First-principles data

| Formula | Symmetry | System | Functional | Remark | top zone-centre optical mode [cm-1] | expt. |
|---|---|---|---|---|---|---|
| AlAu<sub>2</sub>CaS<sub>4</sub> | #121 | - | SevenNet-0 (machine-learned potential) | without LO-TO splitting | 415 | - |
| InIr<sub>2</sub>Y<sub>2</sub> | #71 | -3% biaxial strain in the (100) plane | HSE06 hybrid DFT | without LO-TO splitting | 205 | - |
| CdSiF6 | R-3 | -1% biaxial strain in the (10-10) plane | DFT (PBEsol) | without LO-TO splitting | 690 | - |
| AlCaMgZn<sub>2</sub> | #119 | +1.5% biaxial strain in the (001) plane | HSE06 hybrid DFT | without LO-TO splitting | 258 | - |
| BaSrCa2O2Te2 | P3m1 | - | DFT (PBEsol) | without LO-TO splitting | 543 | - |
| V3Fe | Pm-3n | -2.25% biaxial strain in the (001) plane | DFT (PBEsol) | without LO-TO splitting | 384 | - |
| AsGeNa | #156 | - | PBEsol+D3 | without LO-TO splitting | 273 | - |
| Ir<sub>2</sub>RhTa<sub>3</sub>Zr<sub>6</sub> | #65 | - | DFT (PBEsol) | without LO-TO splitting | 217 | - |
| LaSb<sub>2</sub>Zn<sub>2</sub>Zr | #164 | - | DFT (PBEsol) | without LO-TO splitting | 211 | - |
| Nb<sub>3</sub>Ru | #225 | at 5 GPa | CHGNet 0.3.0 (machine-learned potential) | without LO-TO splitting | 134 | - |
| GeSiW | #153 | - | r2SCAN meta-GGA | without LO-TO splitting | 361 | - |
| CdMgSe<sub>2</sub> | #115 | - | DFT (PBEsol) | without LO-TO splitting | 308 | - |
| Zr3WN4 | Pmm2 | - | DFT (PBEsol) | without LO-TO splitting | 657 | - |
| CPbSi<sub>4</sub> | #44 | -2.4% uniaxial strain along [010] | r2SCAN meta-GGA | doubtful: the k-mesh, or the interpolation on it, may be too coarse; without LO-TO splitting | 618 | - |
| AgF<sub>6</sub>InRb<sub>2</sub> | #225 | - | B1WC | without LO-TO splitting | 521 | - |
| delta-tungsten mononitride | - | +1.5% shear strain between [0001] and [1-100] | r2SCAN meta-GGA | without LO-TO splitting | 494 | - |
| Sr<sub>2</sub>Zn<sub>3</sub> | #71 | - | DFT (PBEsol) | without LO-TO splitting | 188 | - |
| ZnPb2Sn2Te5 | Imm2 | - | DFT (PBEsol) | without LO-TO splitting | 129 | - |
| AsGa<sub>6</sub>P<sub>2</sub>Sb<sub>3</sub> | #156 | +2.4% uniaxial strain along [0001] | GAM | without LO-TO splitting | 328 | - |
| Ge<sub>2</sub>Si<sub>3</sub>Sn<sub>5</sub> | #160 | at 3 GPa | r2SCAN meta-GGA | without LO-TO splitting | 375 | - |
| H<sub>4</sub>S<sub>3</sub>SeSr<sub>2</sub> | #8 | - | PET-OMat-S+D3(BJ) (machine-learned potential) | without LO-TO splitting | 2614 | - |
| AsGa<sub>4</sub>N<sub>2</sub>P | #121 | - | HSE06 hybrid DFT | without LO-TO splitting | 521 | - |
| Pb<sub>4</sub>Se<sub>5</sub>Sn | #12 | - | PET-MAD-S 1.6 (machine-learned potential) | without LO-TO splitting | 131 | Pb0.8Sn0.2Se (alloy, Fm-3m): highest zone-centre phonon = 49 cm⁻¹ (film, 300 K, infrared reflectance) |
| MgHg3SSe2Te | Cm | - | r2SCAN meta-GGA | without LO-TO splitting | 329 | - |
| O<sub>4</sub>Sr<sub>3</sub>Zn | #121 | - | PET-MAD-S 1.6 (machine-learned potential) | without LO-TO splitting | 505 | - |
| MgPbSe<sub>3</sub>Zn | #156 | on the lattice of MgHgZnSe3 | MACE-MPA-0 (machine-learned potential) | without LO-TO splitting | 296 | - |
| Co<sub>2</sub>Ta<sub>3</sub>W | #42 | -0.75% biaxial strain in the (001) plane | DFT (PBEsol) | without LO-TO splitting | 364 | - |
| CoNiB2 | Amm2 | - | PET-OMat-S (machine-learned potential) | without LO-TO splitting | 724 | - |
| Cu<sub>3</sub>ScY<sub>2</sub> | #123 | - | DFT (PBEsol) | without LO-TO splitting | 219 | - |
| NaCuHgSiSSe3 | P1 | - | r2SCAN meta-GGA | without LO-TO splitting | 485 | - |
| Hg2Zn3S2Te3 | R3m | +1% biaxial strain in the (10-10) plane, other dimensions held | DFT (PBEsol) | without LO-TO splitting | 305 | - |
| NbRu<sub>3</sub> | #194 | - | SevenNet-l3i5 (machine-learned potential) | without LO-TO splitting | 213 | - |